Simulation summary

crystal	symmetry	system	measured	theory	result
C16H8N2	P-1	external pressure of 0.5 GPa	C16H8N2 (P-1) at ambient pressure: volume = 10.40 Å³/atom (293 K, diffraction)	HSE06+D3	average volume per atom 10.1 Å³ per atom
ZrVW	Imma	-	-	rev-vdW-DF2	electronic density of states near the Fermi level (within about 0.2 eV) 1.197 states/eV per atom
Mn5Pt	Cmmm	-	-	DFT (r2SCAN)	net magnetic moment μ 0.00 μB per atom
LiMgCu12Al2	Imm2	-	-	DFT (r2SCAN)	average volume per atom 12.2 Å³ per atom
Zn7HgSe7Te	P3m1	-	-	PET-OMat-S (machine-learned potential)	wavenumber of the lowest-lying optical phonon at the Brillouin zone centre (negative if imaginary) 20.50 cm-1
Gd2Ni8PbGe	Immm	-	-	DFT (r2SCAN)	electronic density of states near the Fermi level (within about 0.4 eV) 0.735 states/eV per atom; electron spin polarization in an energy window around E_F 5.22 %; maximum site-projected spin moment 7.079 μB
niobium diselenide (NbSe2)	P63mc	+1% axial strain along [11-20] at fixed cross-section	-	rev-vdW-DF2	electronic density of states near the Fermi level (within about 0.4 eV) 0.748 states/eV per atom; strain energy per atom 0.841 meV/atom; applied uniaxial stress (σ > 0 for tension) 1.388 GPa
CeGd2In3	P4/mmm	-	-	PET-OMat-S (machine-learned potential)	heat of formation -0.47 eV atom⁻¹
CaSnTe2	P4/mmm	-	-	DFT-LDA	heat of formation -0.97 eV atom⁻¹
C4H8N2O3	P21	external pressure of 2 GPa	-	HSE06+D3	theoretical minimum direct band gap 6.174 eV; hole effective mass m_h* harmonically averaged over directions 1.967 m₀
HfTiFe3Sb2	R3m	keeping the HfTiFe3As2 lattice	-	LDA (VWN)	theoretical minimum direct band gap 0.873 eV
Ni10SnSiSe4	Cmmm	uniaxial [001] strain of -1.6%	-	r²SCAN+rVV10	maximum distance from Ni to its first-shell neighbors 2.667 Å; mean transverse strain ε_trans 0.511 %